RbAuC2 (P4/mmm): theory against experiment

Highest zone-center phonon (calculated without LO-TO splitting): calculated: PBEsol 1983 cm⁻¹; r2SCAN 2023 cm⁻¹ | lab: 1991 cm⁻¹ (powder, Raman)